MgSn2Se2Te (P3m1) was studied in PET-OMAD-S (machine-learned potential), where its cell volume per atom equals 26 Å^3/atom.
tetragonal GaB<sub>4</sub>As<sub>4</sub>Sb (I-4, No. 82) was studied in PET-OMAD-S (machine-learned potential), where its cell volume per atom equals 16 Å^3/atom.
Within r²SCAN+rVV10, Hf3TiC4 (Cmmm) is found to have a cell volume per atom of 12 Å^3/atom.
In5P2As3 (Cm) (at 6 GPa) was studied in r²SCAN+D3(BJ)-ATM, where its cell volume per atom equals 25 Å^3/atom.
Within r²SCAN+rVV10, monoclinic Pb<sub>5</sub>SSe<sub>4</sub> (C2/m, No. 12) is found to have a cell volume per atom of 28 Å^3/atom.
When unstrained AgInTe2 (I-42d) is measured, the volume is 33.02 Å³/atom (diffraction). Within vdW-DF2, tetragonal AgInTe<sub>2</sub> (silver indium telluride) (I-42m, No. 121) (+1% biaxial strain in the (110) plane) is found to have a cell volume per atom of 41 Å^3/atom.
Mg2Ge3 (Pnnm) was studied in GGA-PBEsol, where its cell volume per atom equals 21 Å^3/atom.
trigonal Hg<sub>2</sub>CdSeTe<sub>2</sub> (P3m1, No. 156) was studied in PET-OMat-S (machine-learned potential), where its cell volume per atom equals 35 Å^3/atom.